Simulation summary

rhombohedral SnBiInTe₄ (R3m), sheet, thickness of 2 layers by LDA (remark: doubtful: the gap is so narrow that the bands may be crossed or inverted) → calculated bandgap energy 0.07 eV
wurtzite BP (P63mc), (10-10) surface, 11.0 Å film by PBE+D3(BJ) → calculated bandgap energy 0.53 eV [lab value: bulk BP (F-43m): band gap 2.1 eV]
BiSbSe2Te (R3m), sheet, 1 layer by HSE06 → calculated bandgap energy 1.37 eV [lab value: bulk BiSbSe2Te (phase not stated): band gap 0.3 eV (single crystal, approximate, bulk gap of topological insulator)]
monoclinic In₂BrCl (Pm) by GW (G0W0@PBE) → calculated bandgap energy 1.95 eV
(112̄0)-oriented trigonal InBP₂ surface (P3m1), thickness t = 7.2 Å by r2SCAN → calculated bandgap energy 0.87 eV
monoclinic indium(II) telluride (InTe) (C2/m), (110) facet, thickness t = 8.3 Å by HSEsol → calculated bandgap energy 0.87 eV [lab value: bulk InTe (tetragonal TlSe-type, I4/mcm): band gap 0.4 eV (77 K, scanning tunnelling spectroscopy)]
L12 Ni₃Pd by WC → calculated bandgap energy 0.00 eV
(0001)-oriented β-tritin tetranitride surface, thickness t = 8.7 Å by PBE+D3(BJ) → calculated bandgap energy 0.00 eV [lab value: bulk Sn3N4 (γ, spinel, Fd-3m): band gap 1.6 eV (direct, approximate)]
zinc-blende SiGe (F-43m), (110) surface, 9.9 Å film, hydrogen-capped by HSE06 → calculated bandgap energy 1.82 eV [lab value: Si0.5Ge0.5 (alloy, amorphous): optical gap 1.43 eV (film, hydrogenated a-Si,Ge:H, about 50 at.% Ge, magnetron sputtered, Tauc plot)]
TiGeO4 (Cmmm) by r2SCAN → calculated bandgap energy 1.71 eV
SbSI (Pnma) by PBE+D3 → calculated bandgap energy 1.56 eV [lab value: optical gap 1.95 eV (paraelectric, 300 K, optical absorption edge)]
alpha-cristobalite SiO2 (P43212), (100) surface, 7.6 Å film by LAK → calculated bandgap energy 6.40 eV [lab value: bulk SiO2 (phase not stated): band gap 9.0 eV (300 K)]